Q: What does DFT-PBE give for CaScSiH (P-6m2)?
A: The ΔEf is -0.43 eV atom⁻¹.

Q: What does DFT-r2SCAN give for Al5AgMoW (P4/mmm, tetragonal)?
A: The mean atomic volume is 15.3 Å^3/atom.

Q: What does DFT (LDA) give for zinc-blende ZnS (F-43m) (at 10 GPa) (remark: without LO-TO splitting)?
A: The ω_max(Γ) is 342 cm^-1.
Experiment gives ZnS (F-43m) at ambient pressure a highest zone-centre phonon of 277.5 cm⁻¹ (16 K, Raman scattering).

Task: estimate the r²SCANh result for ordered LiZn0.25Cd0.75As (P-43m, cubic) (remark: doubtful: it includes the strain energy of another functional's geometry).
Answer: E_mix (ref. LiZnAs and LiCdAs, both F-43m) 6.024 meV atom⁻¹

Q: What does WC give for AlB2-type TaB2 (P6/mmm, hexagonal) (+1.8% shear strain between [1-100] and [0001])?
A: The density of electronic states g(E) within roughly 0.2 eV on either side of the Fermi level is 0.322 states/eV per atom and the Fermi-surface average of vF is 8.861 10⁵ m/s.

Task: estimate the DFT-PBEsol result for ordered Mg0.5Zn0.5O (P4/mmm, tetragonal).
Answer: lattice constant a 3.003 angstrom, unit-cell parameter c 4.238 angstrom, ρ_calc 5.288 g cm⁻³, nearest-neighbor distance averaged over all atoms 2.119 angstrom, shortest center-to-vertex distance in the Mg coordination polyhedron 2.119 angstrom and longest center-to-vertex distance in the Mg coordination polyhedron 2.123 angstrom

Task: estimate the vdW-DF-C09 result for Nb3Au (Pm-3n).
Answer: density of electronic states g(E) within roughly 0.2 eV on either side of the Fermi level 1.446 states/eV per atom

Q: What does DFT-PBEsol give for ZrTiN2 (P-6m2)?
A: The ρ_calc is 6.574 g cm⁻³, the nearest-neighbor distance averaged over all atoms is 2.175 angstrom, the lattice constant a is 3.046 angstrom, the unit-cell parameter c is 5.252 angstrom and the Ti-site bond length averaged over the 6 nearest neighbours is 2.154 angstrom.